Calculated properties

| Crystal | Symmetry | System | Method | Remark | Result | measured |
|---|---|---|---|---|---|---|
| Ti3SeS2 (010) | Cm | t_film = 6.5 Å | PET-MAD-S 1.6 (machine-learned potential) | - | surface energy γ 1.52 J m-2 | - |
| ordered InAs0.75Sb0.25 | Pmm2 | - | DFT (PBE) | - | ΔHf -0.21 eV/atom | - |
| Hf5C2N3 | C2/m | P substituting for N (site 2 of 2), 1 in 9 | MACE-MPA-0 (machine-learned potential) | - | substitution energy E_sub 2.52 eV | - |
| cadmium mercury zinc sulfide (CdHgZnS3) | Imm2 | (010) facet, t_film = 7.9 Å | PBE0@PBE | - | computed Eg (direct) 3.011 eV | - |
| CdHgZn2P2BrCl | Cm | - | DFT-LDA | doubtful: it includes the strain energy of another functional's geometry | mixing enthalpy with respect to Pmm2 CdHgZn2P2Br2 and Pmm2 CdHgZn2P2Cl2 1.731 meV atom⁻¹ | - |
| ordered Sn0.5Ge0.5Te (010) | Cm | t_film = 6.4 Å | DFT-LDA | - | surface energy γ 0.51 J m-2 | - |
| Sn2Ge2S4Te3Se | - | nanosheet | DFT (PBEsol) | doubtful | electron work function 5.38 eV | - |
| Hf4CN | Cmmm | - | SevenNet-l3i5 (machine-learned potential) | - | atomic volume 15.9 Å³/atom | - |
| Mg2ZnO3 | P-3m1 | N substituting for O (next to 3 Mg and 3 Zn), 1 in 12 | DFT (PBE) | - | a-axis lattice constant 3.029 Å; lattice constant c 7.446 Å; average distance from the dopant site to its 6 nearest neighbors 2.140 Å; relative variation of the volume per atom 0.603 % | - |
| HfSiC2 | P63mc | (11-20) surface, 6.7 Å film | PET-OMat-S (machine-learned potential) | - | surface energy γ 1.42 J m-2 | - |
| ordered GaTe0.5Se0.5 | R3m | - | HSE06@PBE | - | computed Eg (direct) 0.725 eV | GaTe0.5Se0.5 (alloy, monoclinic, C2/m): band gap 1.8 eV (nanostructure, photoluminescence) |
| ordered Mg0.25Zn0.75O | Pm | nitrogen at the oxygen position (site 4 of 4), dopant: N, 12.5% | DFT (PBE) | - | a-axis lattice constant 5.282 Å; cell parameter along the b axis 3.307 Å; lattice constant c 5.653 Å; average distance from the dopant site to its 4 nearest neighbors 1.988 Å; relative variation of the volume per atom 0.395 % | - |
| ordered AlSe0.5S0.5 | P-6m2 | bromine at the selenium position, 1 in every 8 substituted | LAK | - | net μ_spin per cell 1 μB; maximum site-projected spin moment 0.055 μB | - |
| Ca3S2Se | P-6m2 | - | DFT (PBEsol) | - | compression modulus 57 GPa | - |
| AlB5N6 | P-62m | - | DFT-LDA | - | computed band gap 3.68 eV | - |
| Pd-Pt-Ga compound PdPt5Ga2 | I4/mmm | - | MACE-MPA-0 (machine-learned potential) | - | ΔHf -0.45 eV/atom | - |
| Hf3ZrS8 | P-3m1 | - | PBE0@PBE | - | computed Eg (direct) 2.473 eV | - |
| molybdenum diphosphide (010) | Cmc21 | t_film = 22.3 Å | DFT (PBEsol) | - | electronic DOS in a window of about ±0.2 eV centered on the Fermi energy 0.217 states/eV per atom | - |
| ordered NbAs0.5P0.5 (010) | Imm2 | t_film = 3.4 Å | DFT (PBE) | doubtful: it includes the strain energy of another functional's geometry | surface energy γ 1.84 J m-2 | - |
| antimony tritelluride | R-3m | nanosheet, 2-layer | revPBE+D3 | - | computed band gap 0.49 eV | bulk Sb2Te3 (rhombohedral, R-3m): band gap 0.3 eV |
| alpha-cristobalite-like carbon dioxide (101) | P41212 | t_film = 9.9 Å | DFT (r2SCAN) | - | computed band gap 5.48 eV | - |
| ordered Hf0.5Zr0.5N | P4/nmm | neutral vacancy on the zirconium sublattice, 32 atoms/cell | DFT (PBEsol) | - | mean outward relaxation of the nearest neighbours around the defect 0.055 Å; maximum change in position of a host atom 0.079 Å | - |
| BP | Imm2 | As substituting for P, under -1.2% of biaxial strain in the (110) plane, 1 in 16 | DFT (PBEsol) | doubtful | substitution energy E_sub 1.00 eV | - |
| ilmenite-type ZnSnO3 | R-3 | Ge substituting for Sn, 1 in 8 | HSE06@PBE | - | computed largest energy gap near the Fermi level 3.350 eV; computed occupied-unoccupied gap 3.350 eV | undoped ZnSnO3 (R-3): band gap 3.7 eV (powder, optical absorption) |
| Cu2In2STe3 | C2 | - | DFT (PBE) | - | avg. distance from Te to its 4 NNs 2.728 Å | - |
| sulphur | C2 | - | vdW-DF-cx | doubtful: it relaxed to a cell whose proportions differ from the given one's by over 8% | G_VRH 13.39 GPa; VRH-averaged elastic modulus E 34.20 GPa; ν_VRH 0.277; longitudinal wave speed cL in a polycrystal 4.157 km s⁻¹; speed of sound (shear waves, polycrystal) 2.309 km s⁻¹; elastic Debye temperature θD 276.7 K | S (Fddd): Young's modulus 19.5 GPa; S (amorphous, glassy): shear modulus 2.1 GPa (273 K), Poisson's ratio 0.379 (273 K); S (α, orthorhombic, Fddd): Debye temperature 527 K (298 K) |
| TaN | P-62m | (10-10) surface, 16.6 Å film | DFT (PBE) | - | surface energy γ 2.66 J m-2 | - |
| anti-Ruddlesden–Popper Ca4As2O (100) | I4/mmm | t_film = 11.2 Å | hybrid DFT (HSE06) | - | valence band maximum below the vacuum level 3.06 eV | - |
| zincblende aluminium phosphide (110) | F-43m | t_film = 5.8 Å | DFT (PBE) | - | electron affinity 5.19 eV | - |
| lutetium scandium telluride (Lu3Sc5Te) | P-62m | - | SevenNet-0 (machine-learned potential) | - | ΔHf -0.30 eV/atom | - |
| MgO | Fm-3m | - | DFT-LDA | - | computed largest energy gap near the Fermi level 5.084 eV; computed occupied-unoccupied gap 5.084 eV | band gap 7.7 eV (direct, optical) |
| lead hafnium titanium oxide (Pb2HfTiO6) | Pmm2 | chlorine at the oxygen position (next to 1 Hf and 1 Ti), dopant: Cl, 16.7% | DFT (PBE) | doubtful: the run may have ended in a false, metastable or unconverged electronic or spin state | net μ_spin per cell 0.000 μB; maximum site-projected spin moment 0.000 μB | - |